{"compound": "Al4 As6 B1 In1", "space_group": "#8", "method": "PET-MAD-S 1.6 (machine-learned potential)", "remark": "without LO-TO splitting", "maximum zone-center phonon frequency (no LO-TO splitting) [cm^-1]": 540}
{"compound": "Al1 Cu2 Ga4 In1 La2", "space_group": "#25", "system": "biaxially strained by -1.5% in the (100) plane", "method": "vdW-DF-C09", "theoretical electronic band gap [eV]": 0.00}
{"compound": "As1 Ca2 N3", "space_group": "#36", "method": "MACE-MPA-0 (machine-learned potential)", "lowest zone-center optical phonon frequency (negative if imaginary) [cm^-1]": 138.2}
{"compound": "Co2 Pt2 Rh3", "space_group": "#160", "method": "MACE-MPA-0 (machine-learned potential)", "bulk modulus K [GPa]": 239}
{"compound": "Cd6 S3 Se4 Sn1", "space_group": "#8", "method": "r²SCAN", "a [angstrom]": 17.32, "b lattice parameter [angstrom]": 3.996, "lattice constant c [angstrom]": 9.772, "ρ_calc [g cm⁻³]": 6.380, "nearest-neighbor distance averaged over all atoms [angstrom]": 2.762, "conventional unit-cell parameter β [°]": 112.0}
{"compound": "Hg4Zn2S3Te3", "space_group": "P3m1", "system": "at 3 GPa", "method": "PBEsol", "volume [Å³ per atom]": 26.3}
{"compound": "CaLaAgSe3", "space_group": "P21/m", "method": "r²SCAN", "mean distance between the calcium site and the 10 closest atoms [angstrom]": 3.313}
{"compound": "GaBPAs", "space_group": "Pmm2", "method": "PET-OMat-S (machine-learned potential)", "remark": "without LO-TO splitting", "maximum zone-center phonon frequency (no LO-TO splitting) [cm^-1]": 621}
{"compound": "Pd3Ni3Ag2AuSn6", "space_group": "R3", "system": "+2% biaxial strain in the (10-10) plane", "method": "HSE06", "theoretical electronic band gap [eV]": 0.00}
{"compound": "Mo2 O7 Y2", "space_group": "#227", "system": "biaxially strained by -1% in the (001) plane", "method": "HSE06", "theoretical electronic band gap [eV]": 0.00}
{"compound": "Cr1 Rh1 Te1", "space_group": "#63", "system": "at 4 gigapascals", "method": "r2SCAN+D3(BJ)", "volume [Å³ per atom]": 18.4}
{"compound": "O1 Sc3 Ti1", "space_group": "#221", "system": "at the lattice parameters of Sc3SnO", "method": "PBEsol", "remark": "doubtful: differences from other cells or methods may come from unequal k-meshes, smearings or other settings", "largest local magnetic moment (spin contribution) [Bohr magnetons]": 1.033}
{"compound": "Be2SnPbP4", "space_group": "I-4", "method": "PBEsol", "E_f [eV/atom]": -0.12}
{"compound": "infinite-layer SrCuO2", "space_group": "#123", "system": "[001] axis strained by +1.5%, remaining dimensions unchanged", "method": "r²SCAN", "DOS near E_F (about ±0.2 eV) [states/eV per atom]": 0.173, "mean Fermi velocity ⟨v_F⟩ [10⁵ m/s]": 6.934, "elastic strain energy [meV atom⁻¹]": 1.608, "uniaxial stress σ (positive in tension) [GPa]": 2.602}
{"compound": "Al2 O6 Sr1 Zr1", "space_group": "#123", "method": "PBEsol", "volume [Å³ per atom]": 10.0}
{"compound": "Mn4 Nb1 W1", "space_group": "#164", "system": "biaxially strained by +3% in the (0001) plane", "method": "vdW-DF-C09", "remark": "doubtful: the average over energy may be far from the value at the Fermi level itself, and can even change the other way", "DOS near E_F (about ±0.4 eV) [states/eV per atom]": 1.460}
{"compound": "Mg1 N2 W1", "space_group": "#194", "system": "biaxially strained by +2% in the (0001) plane", "method": "MN12-L", "effective mass of electrons [m_0]": 0.45}
{"compound": "C28H26N4S4", "space_group": "P-1", "system": "at 4.5 GPa", "method": "r2SCAN+D3(BJ)", "a [angstrom]": 5.004, "b lattice parameter [angstrom]": 6.494, "lattice constant c [angstrom]": 17.16, "ρ_calc [g cm⁻³]": 1.763, "nearest-neighbor distance averaged over all atoms [angstrom]": 1.195, "minimum first-shell distance around S [angstrom]": 1.719, "experiment": "C28H26N4S4 (P-1): a = 5.27, b = 7.28, c = 18.461 Å (single crystal, 133 K, single-crystal X-ray diffraction, on the paper's own axes)"}
{"compound": "Al1 Co5", "space_group": "#189", "system": "biaxially strained by +2% in the (0001) plane", "method": "PBEsol", "elastic strain energy [meV atom⁻¹]": 10.53, "half-trace of the in-plane stress tensor (compression negative) [GPa]": 7.823}
{"compound": "rock-salt ZnO", "space_group": "Fm-3m", "system": "-0.5% uniaxial strain along [111]", "method": "HSE06", "a [angstrom]": 4.271, "ρ_calc [g cm⁻³]": 6.937, "nearest-neighbor distance averaged over all atoms [angstrom]": 2.136, "minimum first-shell distance around Zn [angstrom]": 2.136, "first-shell Zn bond distance (max.) [angstrom]": 2.136, "average lateral strain [%]": 0.138, "experiment": "ZnO (rock salt, Fm-3m): a = 4.27 Å (298 K, high-pressure phase, extrapolated to zero pressure, high-pressure X-ray diffraction); unstrained ZnO (rock salt, Fm-3m): density = 6.91 g/cm³"}
{"compound": "Co1 Ge1 Mn2", "space_group": "#123", "system": "biaxially strained by +3% in the (001) plane", "method": "rVV10", "μ_orb of the most magnetic element [Bohr magnetons]": 0.017, "elastic strain energy [meV atom⁻¹]": 16.78, "half-trace of the in-plane stress tensor (compression negative) [GPa]": 6.639}
{"compound": "skippenite (Bi2Se2Te)", "space_group": "R-3m", "system": "+1.5% biaxial strain in the (11-20) plane", "method": "r2SCAN+D3(BJ)", "elastic strain energy [meV atom⁻¹]": 2.557, "half-trace of the in-plane stress tensor (compression negative) [GPa]": 0.878}
{"compound": "Ag2 Bi2 O2 S1 Se1", "space_group": "#99", "method": "r²SCAN", "theoretical electronic band gap [eV]": 0.74}
{"compound": "Fe2 Ir4 Pt3", "space_group": "#12", "method": "HISS", "remark": "not the ground state", "magnetic moment per atom [μ_B/atom]": 1.06}
{"compound": "O2 Se1", "space_group": "#135", "system": "sheared by +4.5% between the [110] and [001] axes", "method": "B3LYP", "theoretical electronic band gap [eV]": 5.34}
{"compound": "Pd1 Y1", "space_group": "#63", "method": "PBEsol", "transverse wave speed c_T in a polycrystalline solid [km/s]": 2.001, "θ_D^el [K]": 240.6}
{"compound": "Al2CoSn", "space_group": "P63/mmc", "method": "SevenNet-l3i5 (machine-learned potential)", "elastic tensor component C11 [GPa]": -131.3, "elastic tensor component C12 [GPa]": 382.4, "elastic tensor component C13 [GPa]": 69.48, "elastic tensor component C33 [GPa]": 140.3, "elastic tensor component C44 [GPa]": 3.06}
{"compound": "Hf1 S2 Se2 Sn1", "system": "atomically thin sheet", "method": "PET-OMat-S (machine-learned potential)", "remark": "without LO-TO splitting", "maximum zone-center phonon frequency (no LO-TO splitting) [cm^-1]": 306}
{"compound": "Sc3Ni", "space_group": "Cmcm", "method": "PBEsol+DMFT", "largest persistent d-electron local moment in the paramagnet [Bohr magnetons]": 0.053, "largest instantaneous d-shell magnetic moment [Bohr magnetons]": 1.019, "quasiparticle mass enhancement factor m*/m_b": 1.023}
{"compound": "Hg3 S1 Se5 Zn3", "space_group": "#156", "method": "r²SCAN", "volume [Å³ per atom]": 25.5}
{"compound": "Se1 Te3 W2", "space_group": "#6", "system": "biaxially strained by +1.5% in the (001) plane", "method": "mBEEF", "DOS near E_F (about ±0.2 eV) [states/eV per atom]": 0.183}
{"compound": "Au3 Cu2", "space_group": "#164", "system": "uniaxially strained by +3.6% along [11-20]", "method": "PBEsol", "volume [Å³ per atom]": 16.0}